Within r2SCAN+D3(BJ), LuSbI6 (C2) (+2% biaxial strain in the (001) plane, other dimensions held) is found to have a calculated band gap of 2.7 eV.
SnGe$_2$Si$_5$ (P$\bar{4}$2m) (+2% strain along the [001] axis, no transverse cell relaxation) was studied in r²SCAN, where its calculated band gap equals 0.4 eV.
Mg$_2$CdZnSe$_4$ (Amm2) was studied in r2SCAN-L, where its calculated band gap equals 1.9 eV.
Within HSE06, M'-YTaO4 (P2/c) is found to have a calculated band gap of 5.8 eV. Measurements on it find a band gap of 5.1 eV (powder, absorption edge and luminescence excitation).
Cd$_2$HgZnTe$_4$ (Amm2) was studied in PBEsol0, where its calculated band gap equals 1.7 eV.
Ca$_4$MgTe$_5$ (Immm) was studied in HSE06, where its calculated band gap equals 2.4 eV.
Mg$_3$Zn$_2$O$_5$ (C2/m) (-0.75% (010) biaxial strain) was studied in MGGAC, where its calculated band gap equals 3.7 eV.
Ca$_2$LaSi$_6$ (P6/mmm) was studied in HSE06, where its calculated band gap equals 0.0 eV.
CaAg$_2$GeS$_4$ (I222) was studied in evGW0@r2SCAN, where its calculated band gap equals 1.4 eV.
Within r²SCAN, Ag$_2$AlBS$_4$ (I$\bar{4}$) (-1.5% (001) biaxial strain) is found to have a calculated band gap of 2.6 eV.
Cu$_2$MnGeSe$_3$Te (Cm) was studied in HSEsol, where its calculated band gap equals 0.9 eV.
Within r2SCAN+SOC, SnGe (P$\bar{3}$m1) is found to have a calculated band gap of 0.0 eV.
YScZnAg (P4mm) was studied in HISS+SOC, where its calculated band gap equals 0.0 eV.
CdI2-type SiS$_2$ (P$\bar{3}$m1) was studied in PBEsol+D3(BJ), where its calculated band gap equals 1.4 eV.
Li$_4$AuBr$_5$ (R3m) was studied in TASK, where its calculated band gap equals 2.3 eV.
SrTl$_2$P$_2$ (C2/m) was studied in PBEsol (remark: doubtful: it relaxed to a cell whose proportions differ from the given one's by over 8%), where its calculated band gap equals 0.0 eV.